We ran DFT-HSE06 on hexagonal Mg₃RuNi₂In₃ in P6̄2m and found that its V/N is 17 A^3/atom.
When monoclinic Ga₂Se₃ (-0.8% biaxial strain in the (001) plane) is calculated with DFT (LDA), the V/N is 24 A^3/atom. Measurements on unstrained Ga2Se3 (Cc) find a volume of 24.56 Å³/atom (diffraction).
We ran DFT (LDA) on monoclinic WPtS₂Se₂ in C2/m and found that its V/N is 19 A^3/atom.
We ran DFT-r2SCAN on Ca2ThS4 in Cmmm (-3% uniaxial strain along [001]) and found that its V/N is 27 A^3/atom.
When CrPb3SeTe3 in R3m is calculated with DFT-PBEsol, the V/N is 29 A^3/atom.
When ZnCu4S4Te in I-4 is calculated with DFT-r2SCAN, the V/N is 19 A^3/atom.
We ran MS-B86bl on hexagonal MgHf₂B₆ in P6/mmm and found that its V/N is 10 A^3/atom.
We ran r2SCAN+D3(BJ)-ATM on BaCaSnF8 in Cm and found that its V/N is 16 A^3/atom.
We ran DFT-PBEsol on tetragonal SrLaTi₂O₆ in I4̄2m and found that its V/N is 12 A^3/atom.
When wurtzite MgSe (+2% biaxial strain in the (0001) plane) is calculated with r2SCAN+D3(BJ)-ATM, the V/N is 26 A^3/atom.
We ran DFT-r2SCAN on cubic RuNiCuGa in F4̄3m and found that its V/N is 12 A^3/atom.
When rhombohedral SrZnC₂O₆ in R3̄ (+0.75% biaxial strain in the (10-10) plane) is calculated with SevenNet-l3i5+D3(BJ) (machine-learned potential), the V/N is 12 A^3/atom.
We ran DFT-HSE06 on chalcopyrite AgInSe₂ in I4̄2d and found that its V/N is 28 A^3/atom. In the lab, AgInSe2 (I-42d) shows a volume of 27.00 Å³/atom (diffraction).
When monoclinic In₃GaSeS₃ in Pm (-2% biaxial strain in the (001) plane) is calculated with HISS+SOC, the V/N is 24 A^3/atom.
We ran Vashishta (force field) on zinc-blende InP in F-43m (-2.25% biaxial strain in the (110) plane) and found that its V/N is 25 A^3/atom. Experimentally, unstrained InP (F-43m) has a volume of 25.03 Å³/atom (diffraction).
We ran DFT-HSE06 on GeSi4 in I-4m2 (at 1 GPa) and found that its V/N is 20 A^3/atom.
When rhombohedral BiPSe₃ in R3m (at 3 GPa) is calculated with r2SCAN+D3(BJ), the V/N is 23 A^3/atom.
We ran DFT-r2SCAN on orthorhombic Ba₂InGaO₅ in Ima2 (remark: doubtful) and found that its V/N is 16 A^3/atom.
We ran MACE-MPA-0 (machine-learned potential) on ScZrCu2 in P4mm and found that its V/N is 17 A^3/atom.
We ran Stillinger-Weber (force field) on Zn6SeTe5 in Pmm2 and found that its V/N is 27 A^3/atom.
We ran DFT-PBEsol on tetragonal GeSi₅ in I4̄m2 (-3% uniaxial strain along [110]) and found that its V/N is 20 A^3/atom.
When tetragonal CsRbPdH₄ in P4̄n2 is calculated with DFT-PBEsol, the V/N is 22 A^3/atom.
We ran vdW-DF2 on RbCsMgCl4 in I4mm and found that its V/N is 32 A^3/atom.
When Zn2Si in Fm-3m is calculated with DFT-PBEsol, the V/N is 16 A^3/atom.